Computed values

compound  space group  system  measured  theory  remark  result
Ta3Cu  Pm-3n  on the lattice of Ta3Au  -  PBEsol  -  density of electronic states g(E) within roughly 0.2 eV on either side of the Fermi level 1.438 states/eV per atom
monoclinic cesium potassium tin oxide (CsKSn2O3)  #5  -  -  PBEsol  -  bulk modulus B0 22 GPa
rhombohedral calcium copper silicide (CaCu2Si)  #166  -  -  PBEsol  -  lowest zone-center optical phonon frequency (negative if imaginary) 109.2 1/cm; phonon contribution to the basal-plane electrical resistivity at 300 K 11.32 μΩ-cm; c-axis ρe-ph at 300 K 37.72 μΩ-cm; electron-phonon coupling parameter 0.402; mean free path le of conduction electrons at 300 K 9.633 nm
ZrHfS3Te  P3m1  -  -  rVV10  -  V/N 25.2 A^3/atom
rhombohedral ordered In0.5Ga0.5Se  #160  in the unit cell of InAlSe2  -  PBEsol  -  mean nearest-neighbour distance 2.730 Å; ⟨d⟩ from the Ga site to its 6 NNs 2.608 Å
tetragonal silver aluminum oxide (AgAlO2)  #122  -  AgAlO2 (3-layer polytype, R-3m): highest zone-centre phonon = 711 cm⁻¹ (powder, Raman)  r2SCAN  without LO-TO splitting  top zone-centre optical mode 824 1/cm
tetragonal ordered Hg0.5Zn0.5SnP2  #82  -  -  HSEsol  -  electron effective mass m* 0.07 m0
trigonal GaSiCN  #156  in the unit cell of AlSiCN  -  r2SCAN  -  mean nearest-neighbour distance 1.832 Å; ⟨d⟩ from the Ga site to its 4 NNs 1.940 Å
orthorhombic Au-Cu-In compound AuCu3In2  #38  -  -  r2SCAN  -  V/N 15.9 A^3/atom
SiP  R-3m  -1% biaxial strain in the (0001) plane  unstrained SiP (Cmc21): volume = 20.64 Å³/atom (293 K, diffraction)  rev-vdW-DF2  -  V/N 20.1 A^3/atom
rhombohedral Au-Ag compound Au2Ag3  #166  -  -  EAM (force field)  -  V/N 16.8 A^3/atom
Si2CGe  Fmm2  -1.6% uniaxial strain along [001]  -  PBEsol  -  lowest zone-center optical phonon frequency (negative if imaginary) 145.7 1/cm
tetragonal cesium gallium fluoride (CsGaF4)  #123  -  -  PET-MAD-S 1.6 (machine-learned potential)  -  lowest zone-center optical phonon frequency (negative if imaginary) 73.42 1/cm
tetragonal nickel boride (Ni2B)  #140  +1% (001) biaxial strain  -  v2-sregTM  -  density of electronic states g(E) within roughly 0.2 eV on either side of the Fermi level 0.639 states/eV per atom
tetragonal barium cobalt silver carbide (Ba2CoAgC)  #123  under 3 GPa  -  HSE12s+SOC  doubtful: the cells may be in different spin or electronic states, so their differences needn't come from the stated change  density of electronic states g(E) within roughly 0.2 eV on either side of the Fermi level 0.524 states/eV per atom
Hf3Te2  I4/mmm  +4.5% uniaxial strain along [100]  -  HSE06+D3(BJ)  -  calculated electronic band gap 0.00 eV
rhombohedral magnesium lutetium rhodium oxide (MgLu2RhO6)  #148  -  -  r²SCAN+rVV10  -  V/N 11.3 A^3/atom
rhombohedral beryllium mercury zinc sulfide (BeHg2Zn2S5)  #160  -  -  PBEsol  -  electron effective mass m* 0.12 m0
tetragonal BaAg2SiSe4  #121  -  band gap = 1.83 eV (tetragonal)  HSE06  -  calculated electronic band gap 1.25 eV
rhombohedral AlFeB2O6  #148  -  -  PET-OMat-S (machine-learned potential)  not the ground state  bulk modulus B0 193 GPa
orthorhombic ordered Ac2NOBr0.5Cl0.5  #21  -  -  r²SCANh  doubtful: it includes the strain energy of another functional's geometry  ΔH_mix relative to Ac2NOBr (I-4m2) and Ac2NOCl (I-4m2) 1.276 meV atom⁻¹
orthorhombic ordered Ge0.25Sn0.75O2  #47  in the unit cell of HfSn3O8  -  evGW@r²SCAN  -  calculated electronic band gap 2.23 eV
cubic thallium rubidium selenide (TlRbSe)  #216  -  -  r2SCAN  -  V/N 39.5 A^3/atom
monoclinic Cs2Al2As2S  #12  under 2 GPa  -  r2SCAN  -  calculated electronic band gap 1.97 eV